First-principles data

crystal; symmetry; system; functional; result; experimental value
In4Se3S2; No. 156; -; r²SCAN+rVV10; net moment 0.00 μB/atom; -
Ba16Hf3Ti12SiO48; No. 107; -; HSE; energy of formation -3.23 eV/atom; -
Ga2GeO5; No. 62; -; r²SCAN; energy of formation -1.95 eV/atom; -
Gd2MgIrO6; P21/c; -; r²SCAN; net moment 1.30 μB/atom; -
CdZnGe2P4; No. 82; iron at the germanium position; r²SCAN, against HSE06's band edges; "defect's donor level, below the conduction-band bottom 1.58 eV; defect's acceptor level, above the valence-band top 0.65 eV; defect's deepest level, from the nearer band edge 0.65 eV"; -
Rb2AgVS4; No. 70; -; r²SCAN+rVV10; volume 27.4 Å³/atom; volume = 28.16 Å³/atom (diffraction)
Ga4GeSb2Se; No. 121; -; HSE; "calculated least direct gap 0.72 eV; calculated band gap with spin-orbit coupling 0.52 eV"; -
PbY4Ti3O14; No. 166; (10-14) facet; r²SCAN; surface energy 1.23 J/m2; -
cubic Laves phase TmIr2; -; -; r²SCAN; "shear modulus 97 GPa; Young's modulus 254 GPa"; -
ε-FeSi-type NiSi; -; (100) facet, slab: large; BEEF-vdW, on RPBE's structures; adsorption energy of H by BEEF-vdW -0.06 eV; -
TbVO4; No. 141; -; the free ion's multiplets; free f ion's effective moment at 300 K 9.7 μB; -
Ag2MgGeTe4; I-4; neutral Te vacancy, Te-rich; r²SCAN+rVV10; defect formation energy 1.90 eV; -